Relaxed structures from a DFT study of Au on Cd's site in CdS (P63mc)

They can include metastable forms and reference structures, such as a clean host or a free molecule. Learned potentials proposed many of the starting structures, and made any amorphous part.

A periodic cell (AuCd23S24, charge +1, atomic moments summing to 1.5 μB), relaxed in r2SCAN+rVV10:
48
Lattice="8.2872 0 -6.7361 -4.1436 7.1769 -6.7361 4.1436 7.1769 6.7361" pbc="T T T"
Cd 4.145 4.792 -10.114
S 4.124 4.771 -7.573
S 2.053 8.375 -7.581
S 6.183 8.385 -7.603
Cd 4.191 2.381 -6.736
Cd 2.051 5.971 -6.729
Cd 6.165 6.001 -6.737
Cd 8.278 9.541 -6.743
Cd 4.124 9.589 -6.729
S 8.288 2.452 -4.305
S 4.15 2.393 -4.195
S -2.057 5.981 -4.189
S 2.05 5.98 -4.186
S 6.198 6.007 -4.205
S 0.003 9.562 -4.224
S 4.149 9.583 -4.201
S 8.313 9.567 -4.197
S 6.233 13.184 -4.222
Cd 6.239 1.219 -3.381
Cd 4.137 4.795 -3.379
Cd 8.277 4.828 -3.382
Cd -2.075 8.387 -3.407
Cd 2.084 8.377 -3.37
Cd 6.23 8.397 -3.371
Cd 0.014 11.949 -3.381
Cd 4.162 11.985 -3.387
Cd -0.001 4.765 -3.322
S 1.979 1.162 -0.823
S -0.049 4.719 -0.754
S 4.109 4.761 -0.839
S 8.284 4.804 -0.848
S 2.07 8.345 -0.831
S 6.255 8.36 -0.833
S 10.475 8.412 -0.815
S -0.004 11.931 -0.841
S 4.141 11.946 -0.848
Au 0.038 2.393 -0.008
Cd 4.089 2.364 -0.021
Cd 2.048 5.959 0.016
Cd 6.184 5.962 -0.016
Cd 10.38 5.982 -0.025
Cd 4.162 9.549 -0.027
Cd 2.067 13.106 0.002
S 6.219 5.974 2.52
S 4.173 9.58 2.519
S 2.084 5.992 2.551
Cd 2.117 8.392 3.349
Cd 6.225 8.356 3.359

A periodic cell (AuCd23S24, charge +3), relaxed in r2SCAN+rVV10:
48
Lattice="8.2872 0 -6.7361 -4.1436 7.1769 -6.7361 4.1436 7.1769 6.7361" pbc="T T T"
Cd 1.907 8.273 -10.017
S 4.089 4.783 -7.618
S 6.151 8.318 -7.632
S 2.08 8.367 -7.562
Cd 8.209 9.523 -6.843
Cd 2.027 5.994 -6.739
Cd 6.085 5.966 -6.693
Cd 4.138 9.544 -6.74
Cd 0.058 9.558 -6.688
Cd 3.704 2.593 -6.608
Cd 6.178 12.695 -6.591
S 7.422 2.174 -5.957
S -2.145 5.937 -4.254
S 8.214 9.573 -4.276
S 4.125 2.389 -4.194
S 2.083 5.995 -4.221
S 6.147 5.976 -4.21
S -0.026 9.539 -4.191
S 4.116 9.572 -4.229
S 6.189 13.143 -4.183
S 8.229 2.411 -4.119
Cd -0.016 4.833 -3.539
Cd 8.227 4.938 -3.375
Cd -2.008 8.259 -3.402
Cd 2.072 8.373 -3.37
Cd 6.166 8.369 -3.434
Cd 4.115 11.921 -3.353
Cd 8.262 11.925 -3.389
Cd 4.107 4.787 -3.348
S -0.078 4.95 -0.961
S 2.212 1.041 -0.884
S 8.223 4.76 -0.877
S 6.205 8.277 -0.902
S -0.049 11.928 -0.922
S 4.108 4.73 -0.839
S 2.054 8.376 -0.818
S 4.133 11.953 -0.838
Au 0.801 2.838 -0.683
Cd 2.085 5.979 -0.061
Cd 4.166 9.554 -0.1
Cd 6.162 5.924 0.012
Cd 2.007 12.991 -0.006
S 2.053 5.931 2.488
S 6.209 5.922 2.514
S 4.207 9.585 2.484
Cd 2.067 8.39 2.669
Cd 4.136 4.759 3.291
Cd 6.216 8.281 3.288

A periodic cell (AuCd23S24, charge +3, atomic moments summing to 1.4 μB), relaxed in r2SCAN+rVV10 with forces of up to 0.10 eV/Å left:
48
Lattice="8.2872 0 -6.7361 -4.1436 7.1769 -6.7361 4.1436 7.1769 6.7361" pbc="T T T"
Cd 1.77 8.21 -9.917
S 4.13 4.785 -7.624
S 6.155 8.371 -7.622
S 2.038 8.338 -7.485
Cd 2.053 5.952 -6.722
Cd 6.133 6.001 -6.739
Cd 4.102 9.531 -6.744
Cd 0.013 9.588 -6.699
Cd 3.72 2.592 -6.623
Cd 6.161 12.653 -6.597
S 7.436 1.959 -5.793
S -2.148 5.965 -4.265
S 8.208 9.58 -4.284
S 4.108 2.4 -4.204
S 2.083 5.986 -4.214
S 6.153 5.958 -4.246
S -0.01 9.573 -4.197
S 4.118 9.569 -4.236
S 6.18 13.131 -4.191
S 8.145 2.332 -3.969
Cd -0.027 4.828 -3.539
Cd 6.163 8.352 -3.457
Cd 8.257 5.005 -3.394
Cd -1.926 8.259 -3.37
Cd 2.073 8.367 -3.389
Cd 8.268 11.934 -3.397
Cd 4.108 4.786 -3.346
Cd 4.109 11.912 -3.35
S -0.057 4.969 -0.987
S 2.214 1.078 -0.924
S 8.214 4.739 -0.911
S 6.224 8.283 -0.928
S -0.029 11.968 -0.912
S 4.152 4.753 -0.846
S 2.062 8.389 -0.839
S 4.143 11.957 -0.843
Au 0.694 2.8 -0.623
Cd 2.101 5.974 -0.119
Cd -0.048 9.557 -0.113
Cd 4.179 9.554 -0.126
Cd 6.183 5.944 0.016
Cd 2.039 13.06 -0.026
S 2.078 5.928 2.442
S 4.189 9.595 2.444
S 6.225 5.944 2.512
Cd 2.06 8.392 2.631
Cd 4.156 4.786 3.303
Cd 6.185 8.313 3.279

A periodic cell (AuCd23S24, charge -1), relaxed in r2SCAN+rVV10 with forces of up to 0.14 eV/Å left:
48
Lattice="8.2872 0 -6.7361 -4.1436 7.1769 -6.7361 4.1436 7.1769 6.7361" pbc="T T T"
Cd 6.181 8.377 -10.099
S 4.115 4.76 -7.582
S 6.185 8.345 -7.554
S 2.036 8.356 -7.569
Cd 6.212 5.929 -6.751
Cd 2.035 5.95 -6.768
Cd 4.109 9.557 -6.755
Cd 8.258 9.549 -6.745
S 4.134 2.382 -4.228
S 8.278 2.389 -4.186
S -2.083 5.987 -4.233
S 2.068 5.967 -4.227
S 6.22 5.97 -4.204
S -0.024 9.559 -4.22
S 4.134 9.555 -4.209
S 8.297 9.564 -4.206
S 6.204 13.153 -4.214
Cd 6.218 1.198 -3.384
Cd -0.016 4.771 -3.389
Cd 4.144 4.769 -3.385
Cd 8.296 4.755 -3.358
Cd 2.048 8.363 -3.394
Cd 6.225 8.366 -3.382
Cd 4.13 11.958 -3.396
Cd 8.287 11.964 -3.385
Cd 10.358 8.365 -3.279
S 2.012 1.183 -0.867
S -0.038 4.75 -0.873
S 2.039 8.349 -0.856
S -0.044 11.939 -0.851
S 4.103 11.934 -0.855
S 4.109 4.764 -0.843
S 8.277 4.785 -0.813
S 6.211 8.36 -0.844
S 10.468 8.435 -0.791
Cd 4.062 2.348 -0.035
Cd 2.001 5.933 -0.028
Cd 6.185 5.962 -0.024
Cd 10.346 6.062 -0.035
Cd 4.116 9.533 -0.03
Cd 8.349 9.515 -0.043
Cd 2.025 13.168 -0.043
Au 0.248 2.55 0.144
S 2.049 5.995 2.518
S 6.195 5.974 2.517
S 4.119 9.557 2.5
Cd 4.113 4.781 3.341
Cd 6.197 8.382 3.356

A periodic cell (AuCd23S24, atomic moments summing to 0.8 μB), relaxed in r2SCAN+rVV10 with forces of up to 0.14 eV/Å left:
48
Lattice="8.2872 0 -6.7361 -4.1436 7.1769 -6.7361 4.1436 7.1769 6.7361" pbc="T T T"
S 4.093 4.768 -7.571
S 2.056 8.373 -7.604
S 6.179 8.364 -7.583
Cd -0.049 9.52 -6.754
Cd 8.261 9.54 -6.75
Cd 2.029 5.977 -6.741
Cd 6.142 5.985 -6.727
Cd 4.12 9.584 -6.749
S 8.342 2.446 -4.294
S 4.139 2.376 -4.205
S -2.075 5.978 -4.189
S 2.031 5.967 -4.194
S 6.191 5.981 -4.19
S 0.007 9.56 -4.217
S 4.136 9.575 -4.21
S 8.277 9.578 -4.214
S 6.22 13.193 -4.231
Cd 6.271 1.243 -3.423
Cd 4.119 4.774 -3.383
Cd 8.283 4.792 -3.368
Cd -2.084 8.389 -3.39
Cd 2.072 8.364 -3.373
Cd 6.211 8.379 -3.377
Cd 4.15 11.981 -3.402
Cd 8.271 11.973 -3.378
Cd -0.03 4.751 -3.324
S 10.452 8.442 -0.866
S 4.133 11.923 -0.86
S 2.008 1.122 -0.801
S -0.105 4.716 -0.776
S 4.087 4.747 -0.84
S 8.282 4.812 -0.83
S 2.05 8.325 -0.832
S 6.231 8.351 -0.838
S -0.024 11.934 -0.845
Au 0.09 2.4 -0.056
Cd 2 5.924 0.004
Cd 6.165 5.951 -0.022
Cd 10.374 6.037 -0.04
Cd 4.141 9.53 -0.022
Cd 8.327 9.545 -0.019
Cd 2.062 13.079 0.011
S 2.068 5.988 2.535
S 6.204 5.975 2.517
S 4.153 9.564 2.517
Cd 2.071 8.385 3.347
Cd 4.138 4.775 3.353
Cd 6.204 8.354 3.386

A periodic cell (AuCd23S24, charge +2, atomic moments summing to 0.7 μB), relaxed in r2SCAN+rVV10:
48
Lattice="8.2872 0 -6.7361 -4.1436 7.1769 -6.7361 4.1436 7.1769 6.7361" pbc="T T T"
Cd 1.886 8.275 -9.959
S 6.147 8.345 -7.661
S 4.107 4.782 -7.607
S 2.083 8.381 -7.495
Cd 2.04 5.99 -6.741
Cd 6.126 5.982 -6.725
Cd 0.026 9.584 -6.693
Cd 4.154 9.577 -6.734
Cd 6.219 12.784 -6.56
Cd 3.883 2.583 -6.546
S 7.301 1.907 -6.037
S 8.2 9.572 -4.308
S 8.108 2.319 -4.185
S -2.154 5.929 -4.234
S 2.078 5.99 -4.222
S 6.141 5.975 -4.224
S -0.055 9.536 -4.181
S 4.113 9.561 -4.211
S 4.079 2.383 -4.113
S 6.149 13.122 -4.131
Cd -0.02 4.831 -3.501
Cd 8.204 4.83 -3.451
Cd -2.107 8.294 -3.455
Cd 2.046 8.367 -3.377
Cd 6.174 8.357 -3.417
Cd 8.25 11.913 -3.383
Cd 4.1 4.794 -3.332
Cd 4.069 11.91 -3.325
S -0.05 4.999 -0.963
S 2.229 1.049 -0.869
S 8.294 4.785 -0.916
S 6.314 8.326 -0.884
S -0.044 11.94 -0.926
S 4.178 4.772 -0.824
S 2.101 8.396 -0.82
S 4.122 11.968 -0.815
Au 0.79 2.854 -0.698
Cd 2.109 5.971 -0.086
Cd -0.063 9.523 -0.148
Cd 4.234 9.562 -0.112
Cd 6.241 5.953 -0.006
Cd 1.992 13.046 0.01
S 2.027 5.921 2.474
S 6.195 5.935 2.502
S 4.186 9.589 2.458
Cd 2.056 8.384 2.626
Cd 4.119 4.765 3.277
Cd 6.16 8.287 3.348

A periodic cell (AuCd23S24, charge +3), relaxed in r2SCAN+rVV10:
48
Lattice="8.2872 0 -6.7361 -4.1436 7.1769 -6.7361 4.1436 7.1769 6.7361" pbc="T T T"
Cd 4.2 4.78 -10.095
Cd 2.022 8.283 -10.093
S 4.197 4.815 -7.58
S 2.12 8.308 -7.586
S 6.243 8.404 -7.646
Cd 4.168 2.502 -6.728
Cd 2.117 5.953 -6.683
Cd 6.18 6.088 -6.727
Cd 4.197 9.509 -6.734
Cd 0.494 9.817 -6.567
Cd 6.21 13.005 -6.639
Au 8.273 3.389 -6.022
S 4.215 2.415 -4.211
S -2.001 5.944 -4.183
S 2.123 5.97 -4.181
S 6.295 5.978 -4.209
S 4.179 9.523 -4.213
S 0.071 9.565 -4.172
S 8.281 9.6 -4.241
S 6.264 13.121 -4.169
S 8.305 2.329 -3.988
Cd 0.094 4.713 -3.446
Cd 4.213 4.825 -3.416
Cd -1.954 8.319 -3.42
Cd 6.256 8.372 -3.383
Cd 4.203 11.899 -3.412
Cd 0.015 11.962 -3.368
Cd 8.314 4.816 -3.258
Cd 2.139 8.341 -3.333
S 4.152 4.795 -0.885
S 0.022 5.009 -0.922
S 10.447 8.239 -0.944
S -0.024 11.945 -0.86
S 4.219 11.986 -0.883
S 8.282 4.746 -0.778
S 2.133 8.412 -0.816
S 6.354 8.352 -0.829
S -0.029 1.496 -0.63
Cd 4.249 9.576 -0.12
Cd 2.166 6.049 0.006
Cd 6.223 5.967 -0.015
Cd 0.01 9.53 -0.036
Cd 2.09 12.65 0.144
S 4.135 9.547 2.447
S 2.084 5.926 2.528
S 6.254 5.908 2.54
Cd 6.247 8.344 2.785
Cd 2.038 8.357 3.138

A periodic cell (AuCd23S24, charge +2, atomic moments summing to 0.7 μB), relaxed in r2SCAN+rVV10:
48
Lattice="8.2872 0 -6.7361 -4.1436 7.1769 -6.7361 4.1436 7.1769 6.7361" pbc="T T T"
Cd 4.203 4.793 -10.079
Cd 2.052 8.293 -10.098
S 4.194 4.789 -7.558
S 2.111 8.297 -7.575
S 6.247 8.375 -7.605
Cd 4.195 9.521 -6.753
Cd 4.348 2.45 -6.714
Cd 2.102 5.926 -6.692
Cd 6.204 6.042 -6.695
Cd 6.176 12.97 -6.673
Cd 0.494 9.837 -6.573
Au 8.337 3.293 -6.068
S 4.196 2.393 -4.181
S -2.014 5.975 -4.193
S 2.12 5.964 -4.187
S 6.266 6.023 -4.175
S 0.068 9.563 -4.174
S 4.175 9.555 -4.216
S 8.298 9.604 -4.218
S 6.263 13.119 -4.186
S 8.312 2.34 -3.964
Cd 0.07 4.742 -3.423
Cd 4.211 4.809 -3.412
Cd -1.977 8.344 -3.387
Cd 6.251 8.409 -3.352
Cd 4.187 11.934 -3.412
Cd 8.312 4.823 -3.323
Cd 2.142 8.34 -3.349
S 10.513 8.164 -0.966
S 4.151 4.821 -0.877
S 0.012 4.974 -0.924
S -0.061 11.862 -0.869
S 4.138 12.059 -0.882
S 8.231 4.746 -0.805
S 2.165 8.402 -0.834
S 6.392 8.431 -0.802
S 0.113 1.242 -0.691
Cd 4.247 9.636 -0.147
Cd 2.115 6.03 -0.002
Cd 6.217 6.034 -0.031
Cd 0.036 9.474 -0.011
Cd 1.982 12.772 0.119
S 4.101 9.597 2.407
S 2.098 5.949 2.516
S 6.239 5.948 2.533
Cd 6.18 8.387 2.862
Cd 2.059 8.357 3.185
Cd 4.156 4.796 3.36

A periodic cell (AuCd23S24, atomic moments summing to 0.7 μB), relaxed in r2SCAN+rVV10 with forces of up to 0.15 eV/Å left:
48
Lattice="8.2872 0 -6.7361 -4.1436 7.1769 -6.7361 4.1436 7.1769 6.7361" pbc="T T T"
Cd 4.151 4.802 -10.124
S 4.102 4.771 -7.582
S 6.189 8.329 -7.584
S 2.036 8.36 -7.587
Cd 6.212 5.925 -6.766
Cd -2.068 6.007 -6.772
Cd 4.12 9.557 -6.763
Cd 2.029 5.957 -6.738
Au 7.87 2.224 -6.418
S 4.14 2.367 -4.21
S -2.043 5.957 -4.213
S 2.041 5.951 -4.191
S 6.201 5.982 -4.221
S 0.045 9.564 -4.226
S 4.15 9.582 -4.222
S 8.283 9.591 -4.248
S 6.244 13.202 -4.239
S 8.392 2.459 -4.148
Cd 6.258 1.24 -3.395
Cd 4.141 4.768 -3.388
Cd -1.987 8.336 -3.381
Cd 2.103 8.351 -3.382
Cd 6.227 8.379 -3.41
Cd 0.027 11.956 -3.394
Cd 4.169 11.992 -3.415
Cd 2.068 1.19 -3.269
Cd -0.016 4.724 -3.307
Cd 8.29 4.871 -3.343
S 10.334 8.392 -0.969
S 6.203 8.341 -0.871
S 0.004 11.941 -0.86
S 4.118 11.936 -0.873
S 1.889 1.227 -0.752
S -0.075 4.568 -0.766
S 4.112 4.735 -0.848
S 8.281 4.799 -0.814
S 2.038 8.286 -0.843
Cd -0.025 9.544 -0.052
Cd 4.116 9.531 -0.065
Cd 4.042 2.318 -0.037
Cd 1.988 5.859 -0.034
Cd 6.168 5.956 -0.01
Cd 10.39 6.01 -0.047
Cd 8.263 9.552 -0.015
S 2.093 5.98 2.506
S 6.224 6.003 2.525
S 4.198 9.564 2.472
Cd 2.104 8.405 3.22

A periodic cell (AuCd23S24, atomic moments summing to 0.7 μB), relaxed in r2SCAN+rVV10 with forces of up to 0.11 eV/Å left:
48
Lattice="8.2872 0 -6.7361 -4.1436 7.1769 -6.7361 4.1436 7.1769 6.7361" pbc="T T T"
S 4.117 4.777 -7.588
S 2.099 8.384 -7.617
S 6.206 8.389 -7.593
Cd 4.24 2.378 -6.765
Cd 2.057 5.991 -6.753
Cd 0.002 9.522 -6.753
Cd 6.129 6.022 -6.718
Cd 4.153 9.613 -6.745
S 8.36 2.433 -4.367
S 4.187 2.38 -4.218
S -2.052 5.992 -4.196
S 2.083 5.972 -4.209
S 6.234 5.988 -4.189
S 0.038 9.548 -4.219
S 4.176 9.578 -4.208
S 8.333 9.573 -4.219
S 6.246 13.187 -4.24
Cd 2.114 1.183 -3.384
Cd 6.329 1.243 -3.443
Cd 8.317 4.744 -3.396
Cd 0.01 4.78 -3.359
Cd 4.167 4.774 -3.388
Cd -2.09 8.414 -3.405
Cd 2.111 8.364 -3.374
Cd 6.259 8.39 -3.381
Cd 0.028 11.942 -3.401
Cd 4.176 11.986 -3.403
Cd 8.3 11.971 -3.395
S 8.317 4.828 -0.851
S 10.534 8.472 -0.852
S -0.004 11.934 -0.86
S 4.159 11.932 -0.862
S 2.078 1.095 -0.835
S -0.096 4.797 -0.809
S 4.121 4.751 -0.844
S 2.097 8.334 -0.836
S 6.283 8.364 -0.842
Au 0.261 2.515 -0.28
Cd 10.404 6.054 -0.05
Cd 2.043 5.932 0.007
Cd 6.202 5.963 -0.037
Cd 0.013 9.54 -0.02
Cd 4.188 9.537 -0.023
Cd 2.076 13.057 0.015
S 2.099 5.988 2.537
S 6.234 5.974 2.503
S 4.196 9.575 2.51
Cd 2.125 8.383 3.362

A periodic cell (AuCd23S24, charge -1), relaxed in r2SCAN+rVV10 with forces of up to 0.15 eV/Å left:
48
Lattice="8.2872 0 -6.7361 -4.1436 7.1769 -6.7361 4.1436 7.1769 6.7361" pbc="T T T"
Cd 4.207 4.801 -10.147
S 4.163 4.788 -7.61
S 6.242 8.334 -7.608
S 2.048 8.361 -7.644
Cd 6.333 5.903 -6.832
Cd 2.072 5.975 -6.798
Cd -2.052 6.064 -6.825
Cd 4.137 9.529 -6.842
Cd 6.247 13.13 -6.785
Au 7.612 1.968 -6.182
S -1.999 5.958 -4.266
S 2.107 5.975 -4.255
S 6.248 5.998 -4.271
S 0.078 9.581 -4.284
S 4.195 9.58 -4.289
S 8.348 9.589 -4.272
S 4.156 2.384 -4.237
S 6.261 13.15 -4.246
S 8.434 2.456 -4.079
Cd 6.287 1.224 -3.478
Cd 6.274 8.39 -3.451
Cd 4.191 4.782 -3.417
Cd 8.347 4.89 -3.414
Cd -1.937 8.333 -3.415
Cd 2.136 8.373 -3.444
Cd 4.173 11.971 -3.439
Cd 2.107 1.196 -3.286
Cd 0.051 4.787 -3.3
S 10.252 8.299 -0.985
S 4.148 4.769 -0.881
S 8.296 4.771 -0.872
S 2.087 8.347 -0.903
S 6.214 8.365 -0.914
S 0.032 11.953 -0.903
S 4.142 11.957 -0.903
S 1.917 1.261 -0.807
S 0.02 4.578 -0.817
Cd 4.053 2.33 -0.113
Cd 1.986 5.913 -0.127
Cd 6.214 5.974 -0.064
Cd 0.019 9.562 -0.08
Cd 4.148 9.563 -0.077
Cd 8.276 9.569 -0.037
S 2.134 6.022 2.437
S 4.248 9.611 2.445
S 6.254 6.01 2.476
Cd 2.193 8.427 3.23
Cd 4.182 4.795 3.29

A periodic cell (AuCd23S24, charge -1), relaxed in r2SCAN+rVV10 with forces of up to 0.19 eV/Å left:
48
Lattice="8.2872 0 -6.7361 -4.1436 7.1769 -6.7361 4.1436 7.1769 6.7361" pbc="T T T"
Cd 6.11 8.42 -10.108
S 4.049 4.733 -7.552
S 6.179 8.338 -7.552
S 2.076 8.375 -7.579
Cd 2.006 5.987 -6.744
Cd 6.066 5.955 -6.665
Cd -0.018 9.537 -6.719
Cd 8.258 9.518 -6.721
Cd 4.133 9.572 -6.717
S 8.296 2.399 -4.381
S 4.149 2.374 -4.199
S -2.105 5.982 -4.15
S 2.058 5.976 -4.201
S -0.02 9.546 -4.177
S 4.139 9.57 -4.172
S 8.3 9.555 -4.182
S 6.184 13.17 -4.187
S 6.207 5.968 -4.141
Cd 6.308 1.251 -3.411
Cd 8.29 4.677 -3.378
Cd -0.016 4.766 -3.361
Cd 4.12 4.756 -3.361
Cd 2.06 8.365 -3.35
Cd 4.119 11.977 -3.35
Cd 8.244 11.954 -3.357
Cd 6.223 8.37 -3.346
Cd 10.361 8.367 -3.23
S 2.165 1.023 -0.846
S 4.109 4.763 -0.817
S 8.276 4.781 -0.823
S -0.11 4.941 -0.833
S 2.065 8.361 -0.817
S 6.222 8.361 -0.81
S -0.1 11.906 -0.826
S 4.079 11.948 -0.812
S 10.522 8.455 -0.749
Au 0.691 2.783 -0.484
Cd 2.032 5.954 0.035
Cd 6.19 5.954 -0.017
Cd 10.315 6.086 -0.014
Cd 4.143 9.55 0.006
Cd 8.381 9.486 -0.02
Cd 1.952 13.05 0.071
S 6.183 5.967 2.528
S 4.124 9.552 2.528
S 2.042 5.997 2.566
Cd 4.11 4.774 3.364
Cd 6.214 8.374 3.365

A periodic cell (AuCd23S24, atomic moments summing to 0.7 μB), relaxed in r2SCAN+rVV10:
48
Lattice="8.2872 0 -6.7361 -4.1436 7.1769 -6.7361 4.1436 7.1769 6.7361" pbc="T T T"
Cd 4.148 4.801 -10.114
S 4.114 4.776 -7.571
S 2.051 8.379 -7.582
S 6.191 8.375 -7.567
Cd 4.203 2.378 -6.748
Cd 2.048 5.977 -6.734
Cd 6.17 5.991 -6.732
Cd 8.279 9.542 -6.745
Cd 4.124 9.591 -6.744
S 8.347 2.441 -4.253
S 4.16 2.383 -4.2
S -2.062 5.988 -4.195
S 2.054 5.977 -4.192
S 6.21 5.992 -4.191
S 0.013 9.563 -4.211
S 4.15 9.584 -4.204
S 8.297 9.582 -4.209
S 6.234 13.195 -4.225
Cd 6.28 1.238 -3.394
Cd 4.141 4.784 -3.38
Cd 8.292 4.797 -3.369
Cd -2.073 8.388 -3.374
Cd 2.084 8.375 -3.371
Cd 6.229 8.389 -3.373
Cd 4.164 11.989 -3.393
Cd 2.077 1.191 -3.344
Cd -0.012 4.774 -3.322
S 10.459 8.434 -0.879
S 4.142 11.938 -0.854
S 1.987 1.148 -0.803
S -0.088 4.717 -0.787
S 4.104 4.755 -0.837
S 8.292 4.821 -0.825
S 2.069 8.332 -0.83
S 6.251 8.361 -0.834
S -0.007 11.936 -0.847
Cd 4.079 2.35 -0.013
Au 0.028 2.389 0.001
Cd 2.01 5.926 -0.003
Cd 6.18 5.961 -0.013
Cd 10.389 6.028 -0.034
Cd 4.158 9.543 -0.023
Cd 2.069 13.109 0.003
S 2.078 5.99 2.53
S 6.217 5.985 2.525
S 4.174 9.582 2.512
Cd 2.101 8.392 3.331
Cd 4.15 4.779 3.352

A periodic cell (AuCd23S24, atomic moments summing to 0.7 μB), relaxed in r2SCAN+rVV10 with forces of up to 0.10 eV/Å left:
48
Lattice="8.2872 0 -6.7361 -4.1436 7.1769 -6.7361 4.1436 7.1769 6.7361" pbc="T T T"
S 4.092 4.772 -7.573
S 2.09 8.383 -7.616
S 6.191 8.385 -7.601
Cd 4.225 2.372 -6.751
Cd 0 9.538 -6.751
Cd 2.037 5.994 -6.734
Cd 6.102 6.023 -6.713
Cd 8.274 9.542 -6.746
Cd 4.146 9.609 -6.746
S 8.343 2.438 -4.373
S 4.154 2.382 -4.199
S -2.076 5.983 -4.177
S 2.045 5.98 -4.19
S 6.202 5.986 -4.185
S 0.022 9.561 -4.215
S 4.157 9.579 -4.208
S 8.296 9.575 -4.21
S 6.221 13.191 -4.242
Cd 6.299 1.242 -3.438
Cd 4.129 4.777 -3.382
Cd 8.295 4.761 -3.401
Cd -2.095 8.411 -3.413
Cd 2.092 8.379 -3.361
Cd 6.229 8.383 -3.362
Cd 4.161 11.984 -3.396
Cd 8.265 11.972 -3.384
Cd -0.018 4.766 -3.331
Cd 10.364 8.388 -3.342
S 8.296 4.82 -0.854
S 4.144 11.936 -0.853
S 2.071 1.094 -0.803
S -0.102 4.814 -0.777
S 4.104 4.761 -0.837
S 2.08 8.356 -0.826
S 6.259 8.365 -0.828
S 10.509 8.471 -0.835
S -0.025 11.934 -0.848
Au 0.305 2.553 -0.216
Cd 10.377 6.062 -0.061
Cd 2.039 5.96 0.017
Cd 6.19 5.962 -0.027
Cd 4.177 9.548 -0.003
Cd 2.057 13.05 0.033
S 2.077 6 2.545
S 6.215 5.975 2.514
S 4.159 9.571 2.533
Cd 4.147 4.777 3.349
Cd 6.218 8.358 3.373

A periodic cell (AuCd47S48, charge +1, atomic moments summing to 1.5 μB), relaxed in r2SCAN+rVV10 with forces of up to 0.13 eV/Å left:
96
Lattice="0 0 13.4722 12.4308 7.1769 0 0 14.3539 0" pbc="T T T"
Cd 6.234 5.985 0.01
Cd 10.389 5.999 0.019
Cd 8.324 9.579 0.018
Cd 10.399 13.079 0.003
Cd 12.428 16.743 0.004
Au 0.142 2.317 0.187
S 4.1 2.394 2.5
S 2.047 5.97 2.517
S 6.201 5.988 2.542
S 10.352 5.982 2.542
S 4.123 9.581 2.512
S 8.255 9.589 2.543
S 2.053 13.189 2.496
S 6.214 13.168 2.529
S 10.345 13.165 2.53
S 8.276 16.755 2.517
S 12.424 16.751 2.537
S 12.309 9.556 2.562
Cd 4.13 11.979 3.334
Cd 6.194 15.567 3.338
Cd 2.033 1.212 3.356
Cd 4.127 4.785 3.359
Cd 8.274 4.787 3.37
Cd 10.256 8.341 3.434
Cd 2.068 8.37 3.358
Cd 6.183 8.384 3.372
Cd 0.005 11.965 3.365
Cd 8.274 11.977 3.397
Cd 12.407 11.996 3.389
Cd 10.344 15.568 3.371
S 2.066 1.198 5.887
S 4.137 4.798 5.893
S 8.287 4.785 5.91
S 2.074 8.376 5.896
S 6.211 8.383 5.911
S 4.14 11.96 5.874
S 8.283 11.962 5.932
S 12.424 11.985 5.915
S 6.219 15.554 5.876
S 10.346 15.55 5.908
S 12.417 19.131 5.902
S 10.326 8.362 5.953
Cd 4.152 2.401 6.695
Cd 2.078 5.994 6.745
Cd 6.214 5.986 6.725
Cd 4.139 9.577 6.737
Cd 12.417 9.577 6.686
Cd 2.067 13.146 6.697
Cd 6.199 13.168 6.719
Cd 12.429 16.736 6.726
Cd 8.276 16.751 6.741
Cd 8.267 9.575 6.777
Cd 10.346 13.17 6.762
Cd 10.355 20.322 6.765
S 0.019 2.388 9.217
S 2.087 13.136 9.244
S 4.185 16.747 9.232
S 2.078 5.98 9.282
S 6.232 5.977 9.266
S 10.37 6.001 9.311
S 0.011 9.56 9.268
S 4.162 9.561 9.281
S 8.325 9.55 9.321
S 10.384 13.143 9.301
S 6.228 13.152 9.262
S 8.312 16.741 9.287
Cd 2.1 15.547 9.98
Cd 0.026 4.751 10.094
Cd 4.158 4.78 10.074
Cd 2.083 8.376 10.106
Cd 6.231 8.361 10.109
Cd 10.423 8.391 10.143
Cd 0.011 11.95 10.082
Cd 4.161 11.956 10.095
Cd 8.291 11.959 10.094
Cd 6.237 15.541 10.098
Cd 10.38 15.542 10.114
Cd 8.294 19.135 10.107
S 2.015 1.28 12.537
S 0.042 4.599 12.642
S 4.173 4.798 12.618
S 2.062 8.341 12.645
S 0.001 11.958 12.624
S 4.115 11.986 12.634
S 8.291 11.959 12.637
S 6.21 15.547 12.636
S 8.323 19.153 12.648
S 6.251 8.387 12.65
S 10.514 8.459 12.728
S 10.382 15.488 12.655
Cd 4.141 2.412 13.443
Cd 4.142 9.566 13.449
Cd 2.04 13.214 13.437
Cd 2.079 5.94 13.458
Cd 6.214 13.146 13.469
Cd 8.305 16.737 13.454
